Computed values

BeV2O6 (Ama2) was studied in r2SCAN+U, where its heat of formation equals -2.40 eV atom⁻¹.
Fe5Ti3O12 (P1) was studied in r2SCAN+U, where its volumetric mass density equals 4.87 g/cm³.
Within r2SCAN+rVV10, NaNiN (P42/mmc) is found to have a total magnetic moment per atom of 0.00 μ_B/atom.
Within r2SCAN+rVV10, Cs2BaGe4 (P-4m2) is found to have a volumetric mass density of 4.52 g/cm³, an energy above the lowest-energy combination of other phases of 190 meV/atom, a cohesive energy per atom of 3.14 eV atom⁻¹ and a total density of states (TDOS) at EF of 0.41 per eV per atom.
Within HSE06+D3, CsLa2I5 (I4/mcm) is found to have a heat of formation of -1.65 eV atom⁻¹.
Within PBE, LuTa4B4 (Immm) is found to have a heat of formation of -0.59 eV atom⁻¹.
Within r2SCANh, HfW2O8 (C2/c) is found to have a calculated band gap of 4.51 eV.
Within the RPA on the volume (on PBEsol's orbitals), half-Heusler ScPtSb (F-43m) is found to have an equilibrium volume V0 within the random phase approximation (RPA) of 21.20 A^3/atom.
As measured, LaNi2P2 (I4/mmm) has a volume of 15.47 Å³/atom (diffraction). LaNi2P2 (P4/nmm) was studied in r2SCAN, where its mean atomic volume equals 15.4 A^3/atom.
Within HSE06, Sr2NbO3N (Cmc21) is found to have a total magnetic moment per atom of 0.00 μ_B/atom.
Within PBE, LiNi7 (Fm-3m) is found to have a total magnetic moment per atom of 0.48 μ_B/atom.
Experimentally, MnBr2 (CdI2 type, P-3m1) has a density of 4.385 g/cm³ (298 K, pycnometry in toluene). MnBr2 (P-3m1) was studied in r2SCAN+U+rVV10, where its volumetric mass density equals 4.52 g/cm³ and its energy above the lowest-energy combination of other phases equals 34 meV/atom.
AgP3Se6 (R3) was studied in optB86b-vdW, where its heat of formation equals -0.03 eV atom⁻¹.
Ni3CuAl2 (P-3m1) was studied in r2SCAN, where its calculated band gap equals 0.00 eV.
In the lab, TaS2 (P63/mmc) shows a formation enthalpy of -354 kJ/mol (powder, Kubaschewski's thermochemical tables). 2H-TaS2 (P63/mmc) was studied in r2SCAN+D4, where its heat of formation equals -1.22 eV atom⁻¹.
Within r2SCAN+rVV10, YBi2O4Cl (P4/mmm) is found to have a heat of formation of -2.31 eV atom⁻¹.